According to r²SCAN, α-Cu3(AsO4)2(011) (space group P21/c, No. 14) (remark: may be polar) has a surface energy of 0.81 J/m².

At the r2SCAN+rVV10 level, In3PS3 (space group P3m1, No. 156) shows a bulk modulus of 50 GPa.

According to r²SCAN, Au3Bi5Sb (space group P31m, No. 157) has a density of 11.53 g/cm³, an energy above competing phases of 21 meV/atom, a cohesive energy of 2.69 eV/atom and a states at Fermi level of 0.47 per eV per atom.

According to PBEsol, LaNi5Ge3 (space group Cmcm) has a shear modulus of 51 GPa and a Young's modulus of 138 GPa.

According to r²SCAN, La2Pd3Ga2(010) (space group Cmcm, No. 63) has a work function of 3.64 eV.

At the HSE06 level, NaLaSe2 (space group R-3m) shows a computed band gap of 2.86 eV.

According to HSE06, α-NbO2 has a computed band gap of 1.50 eV. When it is measured, the band gap is 0.88 eV.

According to r2SCAN+U, RbCrF4 (space group C2/c) has a bulk modulus of 42 GPa.

At the a search for surface states (r2SCAN) level, AgZn2AlS4 (space group I-42m, No. 121) (remark: may differ on a face or cut of like energy) shows a computed reach of empty surface states into the gap of 0.00 eV, a computed reach of filled surface states into the gap of 0.24 eV and a computed part of the gap that surface states fill of 0.24 eV.

At the r²SCAN level, LaPdGa6 (space group P4/mmm, No. 123) shows a volume of 19.0 Å³ per atom.

At the HSE06 level, Bi3SbTe6 (space group P21/m, No. 11) shows a computed least direct gap of 1.01 eV and a computed band gap with spin-orbit coupling of 0.52 eV.

At the HSE06 level, Sr2MoO5 (space group P1, No. 1) shows a volume of 16.6 Å³ per atom.

According to r²SCAN, B1 ThAs has a density of 9.39 g/cm³, an energy above competing phases of -233 meV/atom, a cohesive energy of 6.00 eV/atom and a states at Fermi level of 0.65 per eV per atom.

According to r²SCAN, Mg4Cd2N (space group I41/amd) has a density of 4.51 g/cm³, a cohesive energy of 2.30 eV/atom and a states at Fermi level of 0.286 per eV per atom.

At the the study of a defect in DD-RSH-CAM (with r2SCAN+rVV10's lattice and size correction) level, an In-site vacancy (V_In) in InGa3As4 (space group P-43m, No. 215) shows a defect's donor level by DD-RSH-CAM, below the conduction-band bottom of 0.66 eV, a defect's acceptor level by DD-RSH-CAM, above the valence-band top of 0.48 eV and a defect's deepest level by DD-RSH-CAM, from the nearer band edge of 0.53 eV.

According to r²SCAN, U2NiC3(102) (space group Pnma, No. 62) has a surface energy of 1.79 J/m².

According to r²SCAN, InGaTe(101) (space group I41md, No. 109) has a surface energy of 0.35 J/m².

According to HSE06, Tl7AgS8O24F8 (space group Cm, No. 8) has a computed band gap with spin-orbit coupling of 5.76 eV, a density of 4.66 g/cm³ and an energy above competing phases of 6 meV/atom.

According to r2SCAN+rVV10, LaZnPO (space group P4/nmm, No. 129) has a density of 5.84 g/cm³, an energy above competing phases of -114 meV/atom and a cohesive energy of 5.18 eV/atom.

At the r2SCAN+U level, a neutral Mn vacancy in K2MnF6 (space group Fm-3m) (Mn-rich) shows a formation energy of 14.87 eV.

At the r2SCAN+rVV10 level, Bi24ZrSb7S48 (space group P1) shows a bulk modulus of 37 GPa.

According to a hydrogen-like model (on r2SCAN+rVV10's band mass), a substitutional Be impurity at the Ga site (Be_Ga) in InGa2As3 (space group Cc, No. 9) (remark: a hydrogen-like estimate) has a defect's acceptor level, above the valence-band top of 0.02 eV and a defect's deepest level, from the nearer band edge of 0.02 eV.

According to r²SCAN, cubic SrMoO3 (space group Pm-3m) has a computed band gap of 0.00 eV.

According to optB86b-vdW, PdAu2Te6 (space group P-31m, No. 162) has a density of 9.10 g/cm³, an energy above competing phases of 0 meV/atom and a states at Fermi level of 0.54 per eV per atom.

According to HSE06, Ba2Zn2P3 (space group C2/m) has a computed least direct gap of 0.64 eV.

At the r²SCAN level, ZnTe (space group F-43m) shows a volume of 28.6 Å³ per atom. In experiments on it, the volume is 28.22 Å³/atom (diffraction).

At the HSE06 level, Al2SnO5 (space group Cmcm, No. 63) shows a computed least direct gap of 5.31 eV, a computed band gap with spin-orbit coupling of 5.19 eV, a density of 4.81 g/cm³ and an energy above competing phases of 86 meV/atom.

At the RPBE level, LaRhCu(101) (space group Pnma, No. 62) (slab: large) shows an adsorption energy of C by RPBE of 1.87 eV.

At the r²SCAN level, SrGa2As2 (space group P2/m, No. 10) shows a volume of 24.4 Å³ per atom.

At the r²SCAN level, MoMnB2 (space group Amm2, No. 38) shows a formation energy of -0.49 eV per atom.

According to r²SCAN, the (0001) surface of rhombohedral Bi (space group R-3m) has a surface energy of 0.17 J/m². In the lab, Bi (phase not stated) shows a mean surface energy of 0.501 J/m² (509 to 518 K).

According to r²SCAN, UMn (space group Fd-3m, No. 227) has a shear modulus of 103 GPa and a Young's modulus of 229 GPa.